First-principles data

PET-MAD-S 1.6 (machine-learned potential) gives Br6 I1 Rb1 (space group R-3m) (remark: without LO-TO splitting) a top zone-centre optical mode of 234 cm-1.
PET-MAD-S 1.6 (machine-learned potential) predicts that Ag8 Ge1 (space group I4/mmm) (remark: without LO-TO splitting) has a top zone-centre optical mode of 140 cm-1.
DFT (PBEsol) predicts that Mo1 N4 Na2 Si1 (space group I-4) (remark: without LO-TO splitting) has a top zone-centre optical mode of 1017 cm-1.
SevenNet-l3i5 (machine-learned potential) predicts that Al2 S1 Se1 Te1 (space group Cm) (remark: without LO-TO splitting) has a top zone-centre optical mode of 390 cm-1.
DFT (PBEsol) gives Ag1 C2 Na1 (space group P42/mmc) (remark: without LO-TO splitting) a top zone-centre optical mode of 2022 cm-1. Experimentally, Ag1 C2 Na1 (P4/mmm) has a highest zone-centre phonon of 1965 cm⁻¹ (powder, Raman).
MACE-MPA-0 (machine-learned potential) predicts that As1 Ba4 O6 (space group R-3c) (remark: without LO-TO splitting) has a top zone-centre optical mode of 400 cm-1.
r²SCAN+D3(BJ) gives C4H12F4O2Se2Sn2 (space group P-1) (remark: without LO-TO splitting) a top zone-centre optical mode of 3174 cm-1.
PET-OMat-S (machine-learned potential) gives Cd2 Pb3 S4 Se1 (space group R3m) (remark: without LO-TO splitting) a top zone-centre optical mode of 238 cm-1.
PET-OMat-S (machine-learned potential) predicts that CaLaCo2Si4 (space group Amm2) (remark: without LO-TO splitting) has a top zone-centre optical mode of 374 cm-1.
PET-MAD-S 1.6 (machine-learned potential) gives Cs3 O2 S2 V1 (space group Imm2) (remark: without LO-TO splitting) a top zone-centre optical mode of 885 cm-1.
MEAM (force field) gives Ag1 Cu1 (space group R-3m) (remark: without LO-TO splitting) a top zone-centre optical mode of 212 cm-1.
PET-OMAD-S (machine-learned potential) gives SrZn2InGe (space group I4mm) (remark: without LO-TO splitting) a top zone-centre optical mode of 191 cm-1.
r2SCAN meta-GGA gives Cd2 Mg2 S3 Se1 (space group Cmm2) (remark: without LO-TO splitting) a top zone-centre optical mode of 336 cm-1.
DFT (PBEsol) predicts that ordered MgTe0.2Se0.8 (space group Immm) (remark: without LO-TO splitting) has a top zone-centre optical mode of 290 cm-1.
DFT (PBEsol) predicts that Nb2 Ta1 Ti1 W4 (space group R-3m) (remark: without LO-TO splitting) has a top zone-centre optical mode of 271 cm-1.
SevenNet-0 (machine-learned potential) gives Co5 Cu1 Ni1 (space group I4mm) (remark: without LO-TO splitting) a top zone-centre optical mode of 260 cm-1.
r2SCAN meta-GGA predicts that Ag1 B1 Ge4 N4 (space group P-43m) (remark: without LO-TO splitting) has a top zone-centre optical mode of 1054 cm-1.
SevenNet-0 (machine-learned potential) gives C1 K1 N5 O2 (space group Cc) (remark: without LO-TO splitting) a top zone-centre optical mode of 1378 cm-1.
DFT (PBEsol) predicts that As2 La2 O2 Ti1 Zn1 (space group P-4m2) (remark: without LO-TO splitting) has a top zone-centre optical mode of 431 cm-1.
PET-OMAD-S (machine-learned potential) gives YAu3As2 (space group C2/m) (remark: without LO-TO splitting) a top zone-centre optical mode of 208 cm-1.
PET-OMat-S (machine-learned potential) gives RhCu5 (space group Amm2) (remark: without LO-TO splitting) a top zone-centre optical mode of 259 cm-1.
WC predicts that Bi2 Ca1 O6 (space group P-31m) (remark: without LO-TO splitting) has a top zone-centre optical mode of 537 cm-1.
MACE-MPA-0 (machine-learned potential) predicts that Al8 Co2 Ni2 Ru1 W3 (space group Fmmm) (remark: doubtful: it relaxed to a cell whose proportions differ from the given one's by over 8%; without LO-TO splitting) has a top zone-centre optical mode of 344 cm-1.
SevenNet-l3i5 (machine-learned potential) gives Mo1 N4 Ru1 Ti2 (space group P-6m2) (remark: without LO-TO splitting) a top zone-centre optical mode of 576 cm-1.